Calculated properties

NpLa2Li3Se6 in C2/m, #12; r²SCAN+rVV10; volume 25.2 Å³ per atom
CuCs2Cl3F in Immm, #71; r²SCAN+rVV10; volume 27.2 Å³ per atom
Ag2EuBa in Pmn21, #31; DFT (r2SCAN); volume 32.4 Å³ per atom
AlPt4Ti3 in Pmma, #51; DFT (r2SCAN); volume 15.2 Å³ per atom
ScInAl2 in P4/mmm; DFT (r2SCAN); volume 18.8 Å³ per atom
La3C2Br3 in C2221; r²SCAN+rVV10; volume 26.4 Å³ per atom [lab value: volume = 26.23 Å³/atom (diffraction)]
Al3Ag4MgBa2 in P-4m2, #115; DFT (r2SCAN); volume 24.3 Å³ per atom
Li2Y2PaS6 in C2/m; DFT (r2SCAN); volume 22.9 Å³ per atom